First-principles data

We ran linear response in PBEsol on KRh2P2 (I4/mmm) and found that its total EPC strength is 0.23.

We ran linear response in PBEsol on orthorhombic LiMg₆Ga (Amm2, No. 38) and found that its total EPC strength is 0.35.

We ran linear response in PBEsol on cubic NbC and found that its total EPC strength is 0.79. As measured, it has an electron–phonon coupling constant of 0.61.

We ran linear response in PBEsol on orthorhombic AcPd (Cmcm, No. 63) and found that its total EPC strength is 0.34.

When orthorhombic LaGe₅ (Immm, No. 71) is calculated with linear response in PBEsol, the total EPC strength is 0.83.

We ran linear response in PBEsol on cubic LuYAg₂ (Fm3̄m, No. 225) and found that its total EPC strength is 0.31.

We ran linear response in PBEsol on CaRhH3 (Pm-3m) and found that its total EPC strength is 0.15.

When orthorhombic LaIrAlSi (Cmcm, No. 63) is calculated with linear response in PBEsol, the total EPC strength is 0.76.

When SrPt2 (Fd-3m) is calculated with linear response in PBEsol, the total EPC strength is 0.50.

When tetragonal ZrZnGa₂ (P4/mmm, No. 123) is calculated with linear response in PBEsol, the total EPC strength is 0.22.

When cubic ZrRe₂ (Fd3̄m, No. 227) is calculated with linear response in r2SCAN, the total EPC strength is 1.57. Experiment gives ZrRe2 (hexagonal MgZn2-type C14 Laves phase, P63/mmc) an electron–phonon coupling constant of 0.7 (ceramic, by McMillan's formula, specific heat with McMillan formula).

We ran linear response in PBEsol on Ba2CuSi (P63/mmc) and found that its total EPC strength is 0.60.

When hexagonal BaZn₂ (P6/mmm, No. 191) is calculated with linear response in PBEsol, the total EPC strength is 0.63.

We ran linear response in PBEsol on Yb2IrIn8 (P4/mmm) and found that its total EPC strength is 0.23.

We ran linear response in r2SCAN on orthorhombic LiNb₂Se₄ (Pnnm, No. 58) and found that its total EPC strength is 1.11.

When hexagonal SrPtP (P6₃/mmc, No. 194) is calculated with linear response in PBEsol, the total EPC strength is 0.65.